Calculated properties

## Cs$_2$Li$_4$BiSb (Pmm2, No. 25)
DFT (r2SCAN) results
formation energy from the elements: -0.67 eV/atom

## BaCu (P63/mmc)
optB88-vdW results
formation energy from the elements: -0.10 eV/atom

## AuPdCuSn (I$\bar{4}$m2, No. 119)
DFT (r2SCAN) results
formation energy from the elements: -0.17 eV/atom

## Ga7As6Sb (R3m)
DFT (LDA) results
remark: doubtful: it includes the strain energy of another functional's geometry
formation energy from the elements: -0.28 eV/atom

## Au$_2$AgCuIn$_2$ (C2, No. 5)
MACE-MPA-0 (machine-learned potential) results
formation energy from the elements: -0.07 eV/atom

## RbNa$_2$SbO$_4$ (I$\bar{4}$2m, No. 121)
DFT (LDA) results
remark: doubtful: it includes the strain energy of another functional's geometry
formation energy from the elements: -1.78 eV/atom

## BaSrOsH6 (F-43m)
r²SCAN+D3(BJ)-ATM results
formation energy from the elements: -0.68 eV/atom

## Ba$_2$AlBiO$_6$ (Fm$\bar{3}$m, No. 225)
hybrid DFT (HSE06) results
remark: doubtful: it includes the strain energy of another functional's geometry
formation energy from the elements: -2.24 eV/atom

## LiCaN (P42/mmc)
PET-MAD-S 1.6 (machine-learned potential) results
formation energy from the elements: -0.78 eV/atom
experimental value: LiCaN (Pnma): formation enthalpy = -217 kJ/mol (powder, high-temperature oxide melt drop solution calorimetry)

## Cd4SSe3 (Pmmm)
SevenNet-0 (machine-learned potential) results
formation energy from the elements: -0.48 eV/atom

## Na$_3$Sr$_3$Zn$_3$Bi$_2$As (Imm2, No. 44)
DFT (r2SCAN) results
formation energy from the elements: -0.51 eV/atom

## Sr$_2$YScPt$_4$Zn$_2$ (C222, No. 21)
PET-MAD-S 1.6 (machine-learned potential) results
formation energy from the elements: -0.95 eV/atom

## Ti$_6$O (Cmmm, No. 65)
hybrid DFT (HSE06) results
formation energy from the elements: -0.84 eV/atom

## ScCuS$_2$ (R$\bar{3}$m, No. 166)
RPA@r²SCAN results
formation energy from the elements: -1.49 eV/atom

## ZnCdGa4O8 (F-43m)
DFT (r2SCAN) results
formation energy from the elements: -1.95 eV/atom

## Al$_2$PSb (Cm, No. 8)
BLYP results
remark: doubtful: it includes the strain energy of another functional's geometry
formation energy from the elements: -0.58 eV/atom